Within DSH, Al2S3 (I41md) is found to have a calculated E_gap of 5.21 eV. Experimentally, Al2S3 (wurtzite) has a band gap of 4.1 eV (298 K).

SrLa2PbO6 (strontium lanthanum lead oxide) (R-3) was studied in WC, where its calculated E_gap equals 1.96 eV.

Within GAM, Pd4Au4Ge (palladium gold germanide) (I4/mmm) is found to have a calculated E_gap of 0.00 eV.

Within MS2, intermetallic SrAu2Al3 (P6/mmm) is found to have a calculated E_gap of 0.00 eV.

Within mBJ, indium disilicate (C2/m) is found to have a calculated E_gap of 5.15 eV.

Be3Zn5S8 (P3m1) was studied in HSE06, where its calculated E_gap equals 4.02 eV.

Within HISS, AlGa3PSb3 (Amm2) is found to have a calculated E_gap of 0.55 eV.

Within HSE06, SiGe2S6 (Fdd2) is found to have a calculated E_gap of 3.51 eV.

KRbAs2F8 (C2) was studied in HSE06, where its calculated E_gap equals 6.27 eV.

intermetallic La2NiZn (Amm2) (-1.5% (001) biaxial strain) was studied in HSE06, where its calculated E_gap equals 0.00 eV.

Within r²SCAN+SOC, Ba2Au2In (Immm) is found to have a calculated E_gap of 0.00 eV.

Within HSE06, InAl4Sb5 (indium aluminum antimonide) (I-4m2) (-1.6% (001) biaxial strain) is found to have a calculated E_gap of 1.57 eV.

Within HSE06, BaPb3Se4 (barium lead selenide) (Cmmm) (lattice parameters set to BaPb3S4 values) is found to have a calculated E_gap of 1.00 eV.

Within GW (G0W0 from r²SCAN), SrMgO2 (strontium magnesium oxide) (P4/nmm) is found to have a calculated E_gap of 5.43 eV.

rhombohedral vanadium sesquioxide (-2% (10-10) biaxial strain) was studied in vdW-DF-cx, where its calculated E_gap equals 0.00 eV. Experimentally, unstrained V2O3 (monoclinic, antiferromagnetic insulator, C2/c) has a band gap of 0.75 eV (single crystal, optical conductivity).

Within HISS, intermetallic MnRh2Al3 (P4/mmm) (+1.5% (001) biaxial strain) is found to have a calculated E_gap of 0.00 eV.

Within HSE06, Rb3InP2 (Ibam) (on the lattice of K3InP2) is found to have a calculated E_gap of 1.61 eV.

Pb4SSe2Te (Cmmm) was studied in HISS, where its calculated E_gap equals 0.77 eV.

MgBa2O2I2 (I4/mmm) was studied in DD-RSH-CAM+SOC, where its calculated E_gap equals 5.45 eV.

LiK3S2 (lithium potassium sulfide) (P-4m2) was studied in LDA, where its calculated E_gap equals 2.10 eV.

Ba2Au3Ge (barium gold germanide) (Pmm2) was studied in PBEsol, where its calculated E_gap equals 0.00 eV.

ZrRuCoP2 (zirconium ruthenium cobalt phosphide) (I-4m2) was studied in HSE06, where its calculated E_gap equals 0.00 eV.

Within HSE06, LiCu2BiS4 (lithium copper bismuth sulfide) (I-42m) (-0.75% (001) biaxial strain) (remark: doubtful) is found to have a calculated E_gap of 0.25 eV.

Li3BrICl (Cc) was studied in evGW0@r²SCAN, where its calculated E_gap equals 7.17 eV.

InGa3AlN5 (indium gallium aluminum nitride) (R3m) was studied in HSE06, where its calculated E_gap equals 1.94 eV.

Within HSE12s+SOC, Rh3Zn2Sb (P-3m1) is found to have a calculated E_gap of 0.00 eV.

Within HSE06, La2MgGeO6 (R-3) (ε = +3% along [11-20], all other strain components zero) is found to have a calculated E_gap of 5.91 eV.

Within PBEsol, pyrophanite (MnTiO3) (remark: not the ground state) is found to have a calculated E_gap of 0.74 eV.

intermetallic Au2Ni3Sn2 (R-3m) was studied in LDA, where its calculated E_gap equals 0.00 eV.

Within DD-RSH-CAM+SOC, BaAsBS4 (C2/m) is found to have a calculated E_gap of 3.81 eV.

ZnMgCd2S2Se2 (Pm) was studied in r²SCAN+D3(BJ), where its calculated E_gap equals 1.85 eV.

Within HISS, Lu2RuAgC (lutetium ruthenium silver carbide) (P4/mmm) (lattice parameters set to La2RuAgC values) is found to have a calculated E_gap of 0.00 eV.